Calculated properties

With LDA, we obtain for rutile titanium(IV) oxide an atomic volume of 10.1 Å^3/atom. Experimentally, TiO2 (P42/mnm) has a volume of 10.40 Å³/atom (diffraction).
Calculations on Mo3RuCo2Si3 in #156 with PET-OMat-S (machine-learned potential) yield an atomic volume of 15.1 Å^3/atom.
With AM05, we obtain for WP (tungsten monophosphide) in #225 (at a pressure of 10 GPa) an atomic volume of 14.2 Å^3/atom. When WP (Pnma) at ambient pressure is measured, the volume is 14.39 Å³/atom (diffraction).
With PBEsol, we obtain for WC-type molybdenum monophosphide an atomic volume of 14.2 Å^3/atom. Measurements on MoP (P-6m2) find a volume of 14.35 Å³/atom (diffraction).
With GFN1-xTB (tight binding), we obtain for GeBi2Te4 in #160 an atomic volume of 28.4 Å^3/atom. In the lab, GeBi2Te4 (R-3m) shows a volume of 29.61 Å³/atom (diffraction).
Calculations on RbAsF6 (rubidium hexafluoroarsenate(V)) in #148 with PBE (remark: doubtful) yield an atomic volume of 18.0 Å^3/atom.
Calculations on AlB5N6 in P-6m2 (at 0.5 GPa) with CHGNet 0.3.0+D3(BJ) (machine-learned potential) yield an atomic volume of 9.7 Å^3/atom.
Calculations on MgZn4S4Se in #160 (under uniaxial strain of +3% in the [0001] direction) with PBE yield an atomic volume of 21.7 Å^3/atom.
Calculations on TaNbO4 in #65 with PBEsol+U yield an atomic volume of 11.7 Å^3/atom.
With MACE-MPA-0 (machine-learned potential), we obtain for LiAgGa2 in Fm-3m an atomic volume of 16.8 Å^3/atom.
Calculations on PbB2GeO6 in #148 ((0001) in-plane biaxial strain of -3%) with SevenNet-0 (machine-learned potential) yield an atomic volume of 11.2 Å^3/atom.
With PBE+D3(BJ), we obtain for Bi2O2Se (bismuth oxyselenide) in #166 an atomic volume of 20.2 Å^3/atom. When Bi2O2Se (I4/mmm) is measured, the volume is 18.49 Å³/atom (diffraction).